Simulation summary

PET-OMat-S (machine-learned potential) run on Nb3Si2Sn2Zr in P-6m2 (remark: without LO-TO splitting) finished: top zone-centre optical mode = 418 cm^-1
PET-OMat-S+D3(BJ) (machine-learned potential) run on C4H12F4O2Se2Sn2 in P-1, pressurized to 1 GPa (remark: without LO-TO splitting) finished: top zone-centre optical mode = 3108 cm^-1
LDA run on Cl in Cmce, at 3 GPa (remark: without LO-TO splitting) finished: top zone-centre optical mode = 449 cm^-1; vs measured: Cl (Cmce) at ambient pressure: highest zone-centre phonon 539 cm⁻¹ (Raman spectroscopy)
GGA-PBEsol run on In5La4Se13 in Pbam (remark: without LO-TO splitting) finished: top zone-centre optical mode = 232 cm^-1
PBEsol+D3 run on AgCuS in Cmcm, -3% biaxial strain in the (001) plane, other dimensions held (remark: doubtful: it relaxed to a cell whose proportions differ from the given one's by over 8%; without LO-TO splitting) finished: top zone-centre optical mode = 401 cm^-1
PET-OMat-S (machine-learned potential) run on BeSnPAs in I212121 (remark: without LO-TO splitting) finished: top zone-centre optical mode = 542 cm^-1
GGA-PBEsol run on AsB4NP2 in P3m1 (remark: without LO-TO splitting) finished: top zone-centre optical mode = 937 cm^-1
GGA-PBEsol run on In2Ge2O7 in P43212, on the lattice of Y2Ge2O7 (remark: without LO-TO splitting) finished: top zone-centre optical mode = 826 cm^-1
r²SCAN run on gamma-HZr, +1.6% (001) biaxial strain (remark: without LO-TO splitting) finished: top zone-centre optical mode = 1303 cm^-1
HSE run on Pt3RuSi4Sr2 in P-4m2 (remark: without LO-TO splitting) finished: top zone-centre optical mode = 373 cm^-1
PET-MAD-S 1.6 (machine-learned potential) run on As4CaIn2Sr2 in C2/m (remark: without LO-TO splitting) finished: top zone-centre optical mode = 230 cm^-1
r²SCAN run on AlLu2O6Sc in C2/m, under uniaxial strain of +3% in the [010] direction (remark: without LO-TO splitting) finished: top zone-centre optical mode = 710 cm^-1
MACE-MPA-0 (machine-learned potential) run on NbPdSi in Imma (remark: without LO-TO splitting) finished: top zone-centre optical mode = 431 cm^-1
PET-OMat-S (machine-learned potential) run on Ga3NiSr in I4mm (remark: without LO-TO splitting) finished: top zone-centre optical mode = 214 cm^-1
GGA-PBEsol run on Nb2NiSb in P21/m (remark: without LO-TO splitting) finished: top zone-centre optical mode = 274 cm^-1
PET-OMat-S (machine-learned potential) run on In2Mn6N in P4/mmm (remark: without LO-TO splitting) finished: top zone-centre optical mode = 520 cm^-1
GGA-PBEsol run on Co5Mo in Cmmm (remark: without LO-TO splitting) finished: top zone-centre optical mode = 273 cm^-1
GGA-PBEsol run on LiPt3Sb4Sr2 in P-4m2 (remark: without LO-TO splitting) finished: top zone-centre optical mode = 367 cm^-1
SevenNet-0+D3(BJ) (machine-learned potential) run on HgLi2S2Se2Si in Fmm2 (remark: without LO-TO splitting) finished: top zone-centre optical mode = 463 cm^-1
GGA-PBEsol run on Zr6MnSn2 in P-62m (remark: without LO-TO splitting) finished: top zone-centre optical mode = 212 cm^-1
SevenNet-0 (machine-learned potential) run on Al3Co2Pt in P3m1 (remark: without LO-TO splitting) finished: top zone-centre optical mode = 415 cm^-1
rigid-ion Morse (force field) run on Mg2GeO4 in Cmc21 (remark: without LO-TO splitting) finished: top zone-centre optical mode = 829 cm^-1; vs measured: Mg2GeO4 (Fd-3m): highest zone-centre phonon 777 cm⁻¹ (powder, Raman)
optB88-vdW run on Sn3STe2 in Cm (remark: without LO-TO splitting) finished: top zone-centre optical mode = 184 cm^-1
PET-OMat-S (machine-learned potential) run on C4Hf2MoNb3 in P3m1 (remark: without LO-TO splitting) finished: top zone-centre optical mode = 631 cm^-1
PET-MAD-S 1.6 (machine-learned potential) run on CLaSi2V2 in P4/mmm (remark: without LO-TO splitting) finished: top zone-centre optical mode = 592 cm^-1
MACE-MPA-0 (machine-learned potential) run on AuPtSe2 in P2/m (remark: without LO-TO splitting) finished: top zone-centre optical mode = 234 cm^-1
MACE-MPA-0 (machine-learned potential) run on BeHg3S4 in P-43m (remark: without LO-TO splitting) finished: top zone-centre optical mode = 432 cm^-1
r²SCAN run on Cd3BeS2Te2 in Pmm2 (remark: without LO-TO splitting) finished: top zone-centre optical mode = 453 cm^-1
MACE-MPA-0 (machine-learned potential) run on Cs2MoOCl5 in I4mm (remark: without LO-TO splitting) finished: top zone-centre optical mode = 885 cm^-1
r²SCAN run on GaMnNiRh in Pmmm (remark: without LO-TO splitting) finished: top zone-centre optical mode = 276 cm^-1
GGA-PBEsol run on Br6InPbSc in P312 (remark: without LO-TO splitting) finished: top zone-centre optical mode = 223 cm^-1
MACE-MPA-0 (machine-learned potential) run on Al2CoCu2PtZr2 in P-4m2 (remark: without LO-TO splitting) finished: top zone-centre optical mode = 278 cm^-1